Nb4WMo3 (P4/mmm) by HSE06 hybrid DFT → DOS within ~0.2 eV of E_F 0.562 states/eV per atom
ordered MoAs0.5P0.5 (Imm2) by GGA-PBEsol → Poisson's ratio (Hill) 0.299, polycrystalline longitudinal sound velocity 6.575 km/s, polycrystalline transverse sound velocity 3.520 km/s, θ_D^el 474.4 K
Al2C3N6 (R-3c) by r2SCAN meta-GGA → hole effective mass (harmonic mean over directions) 1.335 m_e
Sr2MnSeO6 (I4/m), on the lattice of Sr2MnTeO6 by GGA-PBEsol → calculated energy gap 0.44 eV
monoclinic H2CdO2, +3% biaxial strain in the (001) plane, other dimensions held by GW (G0W0 from PBEsol) → calculated energy gap 3.27 eV [observed: H2CdO2 (P-3m1): band gap 4.45 eV (nanostructure, 40 nm, optical absorption)]
Rb2ZrClI3Br2 (Cm), +2% uniaxial strain along [001] by DFT-LDA → energy difference ΔE with respect to the unstrained lattice 0.896 meV per atom, uniaxial stress σ (positive in tension) 0.430 GPa
CSi5 (P2/m) by GGA-PBEsol → arithmetic mean of the Voigt and Reuss shear moduli 63.95 GPa, VRH-averaged elastic modulus E 159.5 GPa, Poisson's ratio (Hill) 0.247, Vickers hardness (empirical model) 9.656 GPa, polycrystalline longitudinal sound velocity 8.574 km/s, polycrystalline transverse sound velocity 4.971 km/s
chalcopyrite MgSiAs2 (I-42d) by B1WC → calculated energy gap 1.90 eV [observed: band gap 1.83 eV]
Cu2Al2SeSTe2 (C2), -1.5% uniaxial strain along [010] by GGA-PBEsol → lowest ω_opt(Γ) (< 0 if imaginary) 57.71 cm^-1
HgGa4P4Se (R3m), -0.75% biaxial strain in the (0001) plane by GGA-PBEsol (remark: without LO-TO splitting) → highest phonon wavenumber at q = 0 (without LO–TO splitting) 372 cm^-1
Ca2RuZn6 (P-3m1) by GGA-PBEsol → DOS within ~0.2 eV of E_F 0.399 states/eV per atom, arithmetic mean of the Voigt and Reuss shear moduli 29.04 GPa, VRH-averaged elastic modulus E 76.84 GPa, elastic stiffness constant C11 114.2 GPa, elastic stiffness constant C12 36.03 GPa, elastic stiffness constant C13 61.70 GPa
Ag2Sn (P-1) by HSEsol → DOS within ~0.4 eV of E_F 0.277 states/eV per atom
ordered Sc0.5Al0.5N (P-4m2), at 8 GPa by PET-MAD-S 1.6 (machine-learned potential) → mean phonon thermal conductivity κ_ph at a temperature of 300 K 95.04 W/(m K), lattice thermal conductivity κ_⊥ (normal to c) at 300 K 109.3 W/(m K), c-axis κ_lat at 300 K 66.53 W/(m K), average lattice thermal conductivity of the isotopically pure crystal at 300 K 95.11 W/(m K)
Nb2Co3Rh3 (Fmmm) by HSE06 hybrid DFT → enthalpy of formation -0.16 eV per atom
B8 MgTe, +4.5% shear strain between [1-100] and [11-20] by HSE06 hybrid DFT → calculated smallest direct gap 2.707 eV [observed: unstrained MgTe (zincblende, F-43m): band gap 3.4 eV (direct, low temperature)]
BaCoSiO6 (P312) by HSE12s (remark: not the ground state; doubtful: the run may have ended in a false, metastable or unconverged electronic or spin state) → lowest ω_opt(Γ) (< 0 if imaginary) -1840 cm^-1
In2AlP2Sb (Cm) by PET-OMat-S (machine-learned potential) → θ_D^el 278.8 K
ordered Cd0.5Hg0.5S (P3m1), +1.2% biaxial strain in the (0001) plane by GGA-PBEsol → out-of-plane strain normal to (0001) -1.126 %
SrZn3Al4 (P4/mmm) by HSEsol → calculated energy gap 0.00 eV
Cs3Sc2AlSb3H3 (R3) by GGA-PBEsol (remark: without LO-TO splitting) → highest phonon wavenumber at q = 0 (without LO–TO splitting) 1581 cm^-1
Ba4MgIn (P4/mmm) by GGA-PBEsol → lowest ω_opt(Γ) (< 0 if imaginary) 27.34 cm^-1
AlN (R3m), +1.6% uniaxial strain along [0001], other dimensions held by TASK → calculated smallest direct gap 5.811 eV [observed: AlN (F-43m): smallest direct gap 5.93 eV (film, spectroscopic ellipsometry)]
ScRh2Si2 (I4/mmm) by HSE06 hybrid DFT → calculated energy gap 0.00 eV
YRhNi (Imma) by PET-OMat-S (machine-learned potential) → cell volume per atom 16.6 Å³ per atom
CaAgZn2 (R-3m) by PET-OMat-S (machine-learned potential) → arithmetic mean of the Voigt and Reuss shear moduli 12.22 GPa, VRH-averaged elastic modulus E 33.11 GPa, elastic stiffness constant C11 90.56 GPa, elastic stiffness constant C12 50.31 GPa, elastic stiffness constant C13 19.67 GPa, elastic stiffness constant C33 35.87 GPa
Ta2Re2S7Se (P3m1) by r2SCAN+D3(BJ) → cell volume per atom 19.0 Å³ per atom
ReO3-type ScF3 by r2SCAN meta-GGA → calculated energy gap 6.98 eV
GaAl4As2N3 (C2) by PET-OMAD-S (machine-learned potential) → lowest ω_opt(Γ) (< 0 if imaginary) 135.4 cm^-1
alpha-Ca, +1.5% uniaxial strain along [111] by GGA-PBEsol → cell volume per atom 41.0 Å³ per atom [observed: unstrained Ca (Fm-3m): volume 43.63 Å³/atom (299 K, diffraction)]
chalcopyrite CuAlS2, +3% uniaxial strain along [001], other dimensions held by r2SCAN meta-GGA (remark: without LO-TO splitting) → highest phonon wavenumber at q = 0 (without LO–TO splitting) 427 cm^-1 [observed: unstrained CuAlS2 (I-42d): highest zone-centre phonon 446 cm⁻¹ (single crystal, 300 K, Raman scattering)]
LaCu2BiO2Se2 (P4mm) by AM05 (remark: doubtful: the gap is so narrow that the bands may be inverted) → hole effective mass (harmonic mean over directions) 0.974 m_e
LiZnP (F-43m), -2% biaxial strain in the (111) plane by PBEsol+D3 → cell volume per atom 14.5 Å³ per atom [observed: unstrained LiZnP (F-43m): volume 16.08 Å³/atom (diffraction)]